{"compound": "CdAlSbSe", "space_group": "R3m, rhombohedral", "system": "Sb-site Sn (Sn_Sb), 1 in 16", "method": "DFT-r2SCAN", "remark": "doubtful", "M_tot per cell [Bohr magnetons]": 0.500, "largest local magnetic moment (spin contribution) [Bohr magnetons]": 0.062}
{"compound": "ScZrRu2(110)", "space_group": "Fm-3m, cubic", "system": "9.0 Å film", "method": "r2SCAN-L", "density of electronic states g(E) within roughly 0.2 eV on either side of the Fermi level [states/eV per atom]": 0.893}
{"compound": "Sn5Ge3O8", "space_group": "Pmm2, orthorhombic", "system": "Sn-site Sb (Sb_Sn) (site 4 of 5), 1 in 10", "method": "DFT-PBEsol", "remark": "doubtful: it includes the strain energy of another functional's geometry", "substitution energy [eV]": 1.32}
{"compound": "TiSiO4 (titanium orthosilicate)", "space_group": "F-43m, cubic", "system": "neutral Si-site vacancy (V_Si), 24-atom cell, from the pure elements", "method": "DFT (LDA)", "remark": "doubtful: it includes the strain energy of another functional's geometry", "defect formation enthalpy ΔHf [eV]": 17.42}
{"compound": "Mg5Au3", "space_group": "P63/mcm, hexagonal", "method": "LAK", "remark": "doubtful", "density of electronic states g(E) within roughly 0.4 eV on either side of the Fermi level [states/eV per atom]": 0.307}
{"compound": "Ta4VMn5", "space_group": "P4/mmm", "system": "(101) surface, 5.9 Å film", "method": "r2SCAN+rVV10", "density of electronic states g(E) within roughly 0.2 eV on either side of the Fermi level [states/eV per atom]": 0.708}
{"compound": "Ba3Al2Sn2", "system": "slab cut parallel to the (100) plane, about 11 Å thick, with In for the outermost Al", "method": "DFT-r2SCAN", "calculated bandgap energy [eV]": 0.00}
{"compound": "MgRhPdZn", "space_group": "F-43m", "system": "In substituting for Mg, 1 in 8", "method": "BEEF-vdW", "remark": "doubtful", "density of electronic states g(E) within roughly 0.4 eV on either side of the Fermi level [states/eV per atom]": 0.267}
{"compound": "ScIr2In", "space_group": "P4/mmm, tetragonal", "method": "vdW-DF-cx", "density of electronic states g(E) within roughly 0.4 eV on either side of the Fermi level [states/eV per atom]": 0.226}
{"compound": "brannerite UTi2O6(110)", "system": "3.4 Å film", "method": "DFT-r2SCAN", "electron affinity χ [eV]": 3.57}
{"compound": "Sr3Ga2Al2", "space_group": "C2/m", "method": "DFT-r2SCAN", "length of lattice vector a [Å]": 12.11, "cell length b [Å]": 4.440, "lattice constant c [Å]": 8.640}
{"compound": "CrPdAg2", "space_group": "P4/mmm, tetragonal", "method": "LDA (VWN)", "density of electronic states g(E) within roughly 0.4 eV on either side of the Fermi level [states/eV per atom]": 0.702, "spin polarisation near the Fermi level [%]": 75.66, "largest local magnetic moment (spin contribution) [Bohr magnetons]": 3.595}
{"compound": "MgPb3S2Se2", "space_group": "R3m, rhombohedral", "system": "Pb-site Bi (Bi_Pb) (next to 6 S), 1 in 12", "method": "DFT-r2SCAN", "length of lattice vector a [Å]": 4.136, "lattice constant c [Å]": 41.76, "mean dopant–neighbour distance over the 6 closest atoms [Å]": 2.894, "relative variation of the volume per atom [%]": 0.037}
{"compound": "BaCuMnSe3(110)", "space_group": "Cmcm, orthorhombic", "system": "7.6 Å film", "method": "DFT-PBEsol", "density of electronic states g(E) within roughly 0.2 eV on either side of the Fermi level [states/eV per atom]": 0.299, "spin polarisation near the Fermi level [%]": 99.42, "largest local magnetic moment (spin contribution) [Bohr magnetons]": 3.738}
{"compound": "Cd4S3Se", "space_group": "C2/m", "system": "(010) surface, 3.9 Å film", "method": "DFT-HSE06", "calculated bandgap energy [eV]": 1.91}
{"compound": "Al2PAs", "space_group": "R3m", "system": "neutral As vacancy (site 1 of 4), 48-atom cell, from the pure elements", "method": "DFT-r2SCAN", "defect formation enthalpy ΔHf [eV]": 4.46}
{"compound": "BaAgSi", "space_group": "Immm, orthorhombic", "method": "DFT-HSE06", "calculated bandgap energy [eV]": 0.00}
{"compound": "2H-copper aluminum oxide", "space_group": "P63/mmc, hexagonal", "method": "DFT-HSE06", "cell volume per atom [Å^3/atom]": 10.0, "experiment": "volume = 9.99 Å³/atom (diffraction)"}
{"compound": "rhombohedral perovskite LaCuO3", "system": "La-site Ba (Ba_La), 1 in 8", "method": "DFT-r2SCAN", "length of lattice vector a [Å]": 5.475, "lattice constant c [Å]": 13.27, "mean dopant–neighbour distance over the 9 closest atoms [Å]": 2.780, "relative variation of the volume per atom [%]": 0.349}
{"compound": "In", "space_group": "I4/mmm", "system": "V substituting for In, 1 in 32", "method": "DFT-PBEsol", "remark": "doubtful", "substitution energy [eV]": 1.48}
{"compound": "Y2Sc2GaN5", "space_group": "R3m, rhombohedral", "system": "neutral N interstitial (N_i), 30-atom cell, from the pure elements", "method": "AM05", "remark": "doubtful: it includes the strain energy of another functional's geometry", "defect formation enthalpy ΔHf [eV]": 1.65}
{"compound": "Sr3Gd4O9", "space_group": "R3, rhombohedral", "system": "neutral Gd-site vacancy (V_Gd) (site 4 of 4), 32-atom cell", "method": "DFT-PBEsol", "average nearest-neighbor outward relaxation at the defect site [Å]": 0.243, "maximum host-atom displacement [Å]": 1.340}
{"compound": "ScGe3", "space_group": "Cmcm, orthorhombic", "system": "neutral Ge-site vacancy (V_Ge) (site 3 of 3), 32-atom cell", "method": "HISS", "density of electronic states g(E) within roughly 0.4 eV on either side of the Fermi level [states/eV per atom]": 0.285}
{"compound": "Mg4PdBi", "space_group": "C2/c, monoclinic", "method": "r2SCAN+SOC", "remark": "doubtful: it includes the strain energy of another functional's geometry", "E_f [eV per atom]": -0.33}
{"compound": "AgIn5Se8", "space_group": "P-42m", "method": "DFT-r2SCAN", "length of lattice vector a [Å]": 5.839, "lattice constant c [Å]": 11.95, "crystal density [g/cm³]": 5.353, "average nearest-neighbor distance [Å]": 2.591, "average distance d_avg from In to the 4 nearest atoms [Å]": 2.617, "experiment": "a = 5.793, c = 11.622 Å (diffraction)"}
{"compound": "FeIr5(010)", "space_group": "Cm, monoclinic", "system": "8.1 Å film", "method": "MACE-MPA-0 (machine-learned potential)", "surface energy σ [J/m^2]": 2.71}
{"compound": "ZrNi2Si", "system": "slab cut parallel to the (10-10) plane, about 10 Å thick (on the ordered crystal's own axes), with Pd for the outermost Ni", "method": "DFT-r2SCAN", "density of electronic states g(E) within roughly 0.2 eV on either side of the Fermi level [states/eV per atom]": 0.681}
{"compound": "Lu3Te2SeH3", "space_group": "R32, rhombohedral", "method": "DFT-HSE06", "cell volume per atom [Å^3/atom]": 17.5}
{"compound": "CuCdAlTe3", "space_group": "Cm, monoclinic", "system": "Cu-site Pb (Pb_Cu), 1 in 6", "method": "PET-OMat-S (machine-learned potential)", "substitution energy [eV]": 0.88}
{"compound": "Ga8N2AsP3Sb2", "space_group": "C2, monoclinic", "method": "PET-MAD-S 1.6 (machine-learned potential)", "Hill-averaged shear modulus GH [GPa]": 51.47, "VRH-averaged elastic modulus E [GPa]": 127.8, "highest zone-center phonon frequency of the computed cell [cm^-1]": 528.0, "mixing energy relative to Ga4NAs2Sb and Ga4NP2Sb in the I-42m structure [meV atom⁻¹]": 1.558, "νH": 0.241, "polycrystalline P-wave velocity [km/s]": 5.333}
{"compound": "Ba3Hf2O7", "space_group": "I4/mmm, tetragonal", "system": "Ba-site Ca (Ca_Ba) (9-fold site), 1 in 6", "method": "MACE-MPA-0 (machine-learned potential)", "substitution energy [eV]": 0.16}
{"compound": "Zr3AlC2 MAX phase", "space_group": "P63/mmc", "system": "Pb substituting for Zr (6-fold site), 1 in 18", "method": "HISS", "density of electronic states g(E) within roughly 0.4 eV on either side of the Fermi level [states/eV per atom]": 0.227}